Calculated properties

(S2Cl)(AsF6) (space group P1) was studied in r²SCAN+D4, where its calculated Eg (direct) equals 1.87 eV. Within r²SCAN+rVV10, Rh2AsSe3 (space group P2_1) is found to have an E_form of -0.6 eV atom⁻¹. sodium thiophosphate (space group I-43m) was studied in r²SCAN+rVV10, where its E_form equals -1.1 eV atom⁻¹. Within r²SCAN+rVV10, In2BiPo2 (space group P-3m1) is found to have a mass per unit volume of 7.45 g/cc, an energy above the convex hull of competing phases of 20 meV/atom, an E_coh per atom of 2.76 eV atom⁻¹ and a DOS(EF) of 0.01 per eV per atom. Within r²SCAN+rVV10, Np2C (space group R-3m) is found to have a calculated band gap of 0.0 eV. Within r²SCAN+rVV10, RbAuI2 (space group I-42m) is found to have a shear modulus μ of 5 GPa and an elastic modulus (E) of 14 GPa. Within HSE06, zirconium titanate (space group I-4m2) is found to have a calculated Eg (direct) of 4.06 eV. Experimentally, ZrTiO4 (alloy, Pbcn) has a band gap of 3.65 eV (diffuse reflectance at room temperature). Within r2SCAN, YbBrF (space group P4/nmm) is found to have an E_form of -3.1 eV atom⁻¹. Within r²SCAN+rVV10, NiTcCl6 (space group Fm-3m) is found to have a maximum local magnetic moment of 2.08 μB, a spontaneous magnetization of 0.27 T and a magnetic energy difference ΔE = E_other − EFM (lowest-energy other order) of 18 meV per magnetic atom. CsRuO3 (space group Pbcm) was studied in r2SCAN, where its E_form equals -1.1 eV atom⁻¹. Within PET-MAD, harmonic (on a structure that the potential relaxed and DFT didn't), KBe4AsSe3 (space group Amm2) (element: Be) is found to have a wavenumber of the lowest-lying q = 0 optical phonon computed with an ML potential (negative for an unstable mode) of 72 cm-1, an ω_max(Γ) (MLIP, no LO-TO splitting) of 615 cm-1, a phonon ω_min over cell-doubling q (ML potential, < 0 if imaginary) of -54 cm-1, a most negative phonon frequency (MLIP, 0 if no imaginary modes) of -54 cm-1 and an upper limit of the phonon spectrum predicted by an ML potential of 616 cm-1. Ca2MnOsO6 (space group P21/m) was studied in r2SCAN, where its mean atomic volume equals 11 A^3/atom. Rb3CuZrS4 (space group Cm) was studied in r2SCAN, where its mass per unit volume equals 3.11 g/cc, its energy above the convex hull of competing phases equals 93 meV/atom and its E_coh per atom equals 3.98 eV atom⁻¹. Within PBE, Heusler Pd2MnSb (space group Fm-3m) is found to have a mean atomic volume of 17 A^3/atom. In the lab, Pd2MnSb (Fm-3m) shows a volume of 16.57 Å³/atom (diffraction). PbHf(PO4)2 (space group C2/m) was studied in r²SCAN+rVV10, where its shear modulus μ equals 42 GPa and its elastic modulus (E) equals 105 GPa. Within r2SCAN, WReC (space group P6_3/mmc) is found to have a bulk modulus B0 of 367 GPa. Within r2SCAN, Na2CuO2 (space group Immm) is found to have a maximum local magnetic moment of 0.60 μB, a spontaneous magnetization of 0.00 T and a magnetic energy difference ΔE = E_other − EFM (lowest-energy other order) of -13 meV per magnetic atom. Li5AgAs2 (space group R3m) was studied in r²SCAN+rVV10, where its mean atomic volume equals 15 A^3/atom. LiLuO2 (space group Pnma) was studied in PBEsol, quasi-harmonic to first order, where its CTE ∥ c at 300 K (PBEsol) equals 12.1 ppm/K. Within r2SCAN, Gd3UN4 (space group I4/mmm) (remark: the magnetic order is undecided) is found to have a maximum local magnetic moment of 6.97 μB, a spontaneous magnetization of 0.00 T, a magnitude of the spin polarisation P at the Fermi energy of 0.0 % and a magnetic energy difference ΔE = E_other − EFM (lowest-energy other order) of -3 meV per magnetic atom. Within r²SCAN+rVV10, V3O2F4 (space group Pmn2_1) is found to have a mean atomic volume of 11 A^3/atom. Within r2SCAN, SrZnAl2Ge (space group I4mm) is found to have a magnetization M of 0.0 μB/atom. Within r2SCAN, Yb2NiH6 (space group I4/mmm) is found to have a magnetization M of 0.0 μB/atom. Li4Sr3Si2N6 (space group C2/m) was studied in r2SCAN, where its mass per unit volume equals 3.76 g/cc, its energy above the convex hull of competing phases equals 70 meV/atom and its E_coh per atom equals 4.32 eV atom⁻¹. Within r2SCAN, SrEuSe4 (space group P4/nbm) is found to have a bulk modulus B0 of 47 GPa. KTl2BSe3 (space group P2_1/m) was studied in r2SCAN, where its mass per unit volume equals 5.74 g/cc, its energy above the convex hull of competing phases equals 6 meV/atom and its E_coh per atom equals 3.32 eV atom⁻¹. sodium hexafluoroniobate (space group P4_2nm) was studied in PBE, where its mean atomic volume equals 18 A^3/atom. Within r2SCAN, CeMg2C2 (space group P-3m1) is found to have a bulk modulus B0 of 114 GPa. Ba2AsBr (space group R-3m) was studied in PBE, where its magnetization M equals 0.0 μB/atom. potassium tetrafluoroiodate (space group I4/mcm) was studied in HSE06, where its calculated band gap equals 4.5 eV. Within HSE06, Ca2TiReO6 (space group P2_1/c) is found to have a calculated Eg (direct) of 1.78 eV and a mass per unit volume of 5.97 g/cc. C54 titanium disilicide (space group Fddd) was studied in r2SCAN, where its mass per unit volume equals 4.12 g/cc, its E_coh per atom equals 5.20 eV atom⁻¹ and its DOS(EF) equals 0.35 per eV per atom. In the lab, it shows a density of 4.043 g/cm³.